InS in #194, lattice parameters set to InSe values by PET-OMAD-S+D3(BJ) (machine-learned potential) → elastic constant C44 8.05 GPa, Poisson's ratio (Hill average) 0.155
SrTiO₃ in #99 by GW (G0W0 from PBE) → calculated band gap 3.29 eV; vs experiment: SrTiO3 (Pm-3m): band gap = 3.26 eV (an indirect gap, at a low temperature, by optical absorption, on a single crystal)